Simulation summary

γ-FeSi<sub>2</sub> / DFT-LDA / density of states within about 0.2 eV of the Fermi energy 0.840 states/eV per atom / ⟨v<sub>F</sub>⟩ 4.289 10⁵ m/s
Ni<sub>3</sub>V<sub>2</sub>O<sub>8</sub> (Cmce) / HSE12 / computed largest spacing between adjacent energy levels near the Fermi level 4.456 eV / computed occupied-unoccupied gap 4.456 eV / maximum atom-resolved spin moment 1.763 Bohr magnetons; vs experimental value: band gap 2.35 eV (Kagome staircase, commensurate antiferromagnetic state, single crystal, 1.6 K, optical absorption), ordered moment 2.28 μB (single crystal, for Ni, 0.1 K, single-crystal neutron diffraction)
K<sub>2</sub>Li<sub>2</sub>PbO<sub>4</sub> (C2/m), neutral F in an interstitial position, supercell size: 27 atoms / DD-r²SCANH (remark: doubtful) / computed largest spacing between adjacent energy levels near the Fermi level 4.247 eV
TiV<sub>5</sub>Sb<sub>2</sub> (P-4m2), neutral vanadium monovacancy (site 1 of 2), 32-site supercell, all Δμ = 0 relative to the elemental phases / HSE06 hybrid DFT (remark: doubtful: it includes the strain energy of another functional's geometry) / energy of formation 1.90 eV
Y2RuCo, (110) film, about 7 Å thick / PBEsol+DMFT / maximum PM-phase persistent d-shell moment 0.931 Bohr magnetons / largest unscreened (instantaneous) d-shell local moment 1.576 Bohr magnetons / effective mass enhancement 2.045
RbErO<sub>2</sub>(11-20) slab (R-3m), 3.4 Å thick film / DFT (PBEsol) / maximum atom-resolved spin moment 2.817 Bohr magnetons
BaY<sub>2</sub>Ag<sub>3</sub>, film, in (110) orientation,, about 8 Å thick, orientation given in the ordered crystal's axes, with calcium in place of the outermost barium / r2SCAN meta-GGA / density of states within about 0.2 eV of the Fermi energy 0.909 states/eV per atom
TiFeNiAl (F-43m), neutral antisite Fe on the Ti sublattice, supercell size: 32 atoms / r²SCAN+rVV10 / density of states within about 0.4 eV of the Fermi energy 0.440 states/eV per atom / electron spin polarization in an energy window around E<sub>F</sub> 44.36 % / net μ<sub>spin</sub> per cell 12 Bohr magnetons / maximum atom-resolved spin moment 2.925 Bohr magnetons
Zn<sub>2</sub>GeSe<sub>4</sub> (I-42d) / PET-OMAD-S (machine-learned potential) / atomic volume 23.2 A^3/atom
CoPt7Ge4 (Pm) / PET-OMat-S (machine-learned potential) / formation energy per atom -0.28 eV/atom
MgScCu4 (F-43m), neutral Sc-on-Mg antisite, 48-atom cell, from the pure elements / BEEF-vdW (remark: doubtful: it includes the strain energy of another functional's geometry) / energy of formation 0.40 eV
LaY4Se5 (R-3m), neutral N interstitial, 30-atom cell / HSE06 hybrid DFT / density of states within about 0.4 eV of the Fermi energy 0.374 states/eV per atom
Ra<sub>2</sub>GeO<sub>4</sub> (I4/mmm) / r2SCAN meta-GGA / atomic volume 16.0 A^3/atom
Zr<sub>2</sub>TiC<sub>3</sub> (I4/mmm), neutral Zr monovacancy, supercell size: 30 atoms / r2SCAN meta-GGA / average outward relaxation of the first-neighbor shell around the defect 0.098 Å / maximum atomic displacement in the host lattice 0.181 Å
Cu2ZnSnS4 (Pmn21), Br substituting for S (site 1 of 3), 1 in 16 / DFT-LDA / net μ<sub>spin</sub> per cell 0.926 Bohr magnetons / maximum atom-resolved spin moment 0.235 Bohr magnetons
MgI2 (P3m1) / PBEsol+D3(BJ) / m<sub>h</sub>* (harmonic average over directions) 1.085 m₀
Sc4IrAl3 (Pmmm), neutral Sc-on-Al antisite (next to 6 Al and 8 Sc), 32-atom cell / DFT (PBEsol) / density of states within about 0.4 eV of the Fermi energy 0.600 states/eV per atom
Co<sub>2</sub>PtCu<sub>5</sub> (Cmmm) / HSE06 hybrid DFT / density of states within about 0.4 eV of the Fermi energy 0.246 states/eV per atom / electron spin polarization in an energy window around E<sub>F</sub> -13.04 % / maximum atom-resolved spin moment 2.431 Bohr magnetons
V<sub>5</sub>RuFe<sub>4</sub> (P4/mmm) / r2SCAN meta-GGA (remark: doubtful) / atomic volume 12.7 A^3/atom
PdSn<sub>5</sub> (Fmmm), Ga-on-Sn substitution (site 1 of 3), substituted fraction x = 1/20 / AM05 (remark: doubtful: it includes the strain energy of another functional's geometry) / substitution energy 0.07 eV
Ir8Al7Co (I4/mmm), close pair / CHGNet 0.3.0 (machine-learned potential) / energy change ΔE on forming the pair from isolated defects 0.075 eV
full-Heusler HfNi<sub>2</sub>Sn (Fm-3m) / HSE06 hybrid DFT / density of states within about 0.4 eV of the Fermi energy 0.317 states/eV per atom
V<sub>3</sub>Cr<sub>2</sub>Ru(1 1 0) slab (P4/mmm), 4.1 Å thick film / DFT (PBEsol) / work function 4.68 eV
Rb<sub>2</sub>ThCl<sub>2</sub>I<sub>4</sub> (C2/m) / HSE06 hybrid DFT / computed largest spacing between adjacent energy levels near the Fermi level 4.149 eV / computed occupied-unoccupied gap 4.149 eV